Simulation summary

SmSbTe [P4/nmm] was studied in MACE-MPA-0 (machine-learned potential), where its volume equals 29.5 A^3/atom.
Experimentally, Te (P3121) at ambient pressure has a volume of 33.94 Å³/atom (diffraction). Te [Pm-3m] (at 3 GPa) was studied in DFT-LDA, where its volume equals 29.1 A^3/atom.
ScAu2FeO4 [C2/m] ((001) in-plane biaxial strain of -1%) was studied in DFT (PBE), where its volume equals 13.3 A^3/atom.
Cr3TlTe3 [P63/m] was studied in DFT-LDA, where its volume equals 22.1 A^3/atom.
Ba2ZrTiO6 [Pmm2] (-0.8% uniaxial strain along [100]) was studied in PET-OMat-S (machine-learned potential), where its volume equals 14.3 A^3/atom.
Sn4S5Se3 [Pm] (Pm ordering, 33% unlike pairs) was studied in r²SCAN+D3(BJ), where its volume equals 24.2 A^3/atom.
ScInAl2N4 [P3m1] ((11-20) in-plane biaxial strain of -0.75%) was studied in DFT (PBE), where its volume equals 12.8 A^3/atom.
ilmenite-type ZnTiO3 [R-3] was studied in rigid-ion Morse (force field), where its volume equals 10.4 A^3/atom.
In the lab, unstrained BaTiO3 (Amm2) shows a volume of 12.85 Å³/atom (diffraction). Within optB88-vdW, BaTiO3 [Amm2] (-2% biaxial strain in the (001) plane) is found to have a volume of 12.9 A^3/atom.
FeNiP2I2 [Pm] (at 6 GPa) was studied in DFT (PBEsol), where its volume equals 17.3 A^3/atom.
Ce2TiAlO6 [P4/mmm] was studied in DFT (PBEsol), where its volume equals 11.2 A^3/atom.
Experiment gives unstrained ZrN (Fm-3m) a volume of 11.99 Å³/atom (diffraction). Within DFT-LDA, ZrN [P63/mmc] (+1.5% [11-20] uniaxial strain) is found to have a volume of 11.7 A^3/atom.
Cd2Hg3Se2Te3 [Imm2] ((001) in-plane biaxial strain of +3%) was studied in DFT (PBE), where its volume equals 34.9 A^3/atom.
Measurements on unstrained InSb (F-43m) find a volume of 33.85 Å³/atom (diffraction). Within PBE+D3(BJ), wurtzite InSb [P63mc] ((11-20) in-plane biaxial strain of +0.5%) is found to have a volume of 35.2 A^3/atom.
In the lab, LiTaO3 (R3c) shows a volume of 10.56 Å³/atom (diffraction). LiTaO3 [C2/c] was studied in revPBE, where its volume equals 12.9 A^3/atom.
Within PET-OMat-S (machine-learned potential), Sc3InN4 [Cmmm] is found to have a volume of 11.9 A^3/atom.
Within MACE-MPA-0 (machine-learned potential), TaNb3C2N2 [Pmm2] ((100) in-plane biaxial strain of -1.5%) is found to have a volume of 10.9 A^3/atom.
Within DFT (PBEsol), NiCu3Al3 [Cm] is found to have a volume of 12.4 A^3/atom.
In experiments on CeNiSn (Pnma), the volume is 21.77 Å³/atom (diffraction). CeNiSn [P63/mmc] was studied in DFT (PBEsol), where its volume equals 21.1 A^3/atom.
Experimentally, unstrained Cu2CoSnS4 (I-42m) has a volume of 19.63 Å³/atom (diffraction). Cu2CoSnS4 [Fmm2] (+2% [010] uniaxial strain) was studied in PET-OMat-S (machine-learned potential), where its volume equals 19.9 A^3/atom.
Ti2MoWCN [Imm2] ((001) in-plane biaxial strain of +1%) was studied in optB88-vdW, where its volume equals 12.8 A^3/atom.
In experiments on GaAgTe2 (I-42d), the volume is 29.51 Å³/atom (diffraction). Within DFT (PBE), GaAgTe2 [P-421m] is found to have a volume of 27.0 A^3/atom.
Within CHGNet 0.3.0 (machine-learned potential), Li3Fe3TeO8 [R-3m] (-0.8% [0001] uniaxial strain) is found to have a volume of 10.8 A^3/atom.
Within DFT (PBEsol), RuNbC2 [P-6m2] (at 6 GPa) is found to have a volume of 11.9 A^3/atom.
Within PET-OMAD-S (machine-learned potential), HfZrGe2O8 [P422] ((001) in-plane biaxial strain of -2.4%) is found to have a volume of 9.8 A^3/atom.
RbCaCo4P4 [P4/mmm] was studied in DFT (PBE), where its volume equals 17.1 A^3/atom.
TiMo3N2 [Imm2] ((001) in-plane biaxial strain of +2%) was studied in PET-MAD-S 1.6 (machine-learned potential), where its volume equals 12.1 A^3/atom.
LuIn2Bi2As [P-6m2] (at 1 GPa) was studied in PET-OMat-S (machine-learned potential), where its volume equals 36.4 A^3/atom.
Within PET-OMat-S (machine-learned potential), Ag3Cu3Al2 [Pmm2] is found to have a volume of 14.9 A^3/atom.
Within PET-MAD-S 1.6+D3(BJ) (machine-learned potential), Ga2SeS [P-3m1] is found to have a volume of 22.9 A^3/atom.
Within PET-OMAD-S (machine-learned potential), Mg2ZnO3 [C2/m] (-2% biaxial strain in the (010) plane) is found to have a volume of 9.2 A^3/atom.
Nb2CS MAX phase [P63/mmc] was studied in DFT (PBEsol), where its volume equals 13.3 A^3/atom.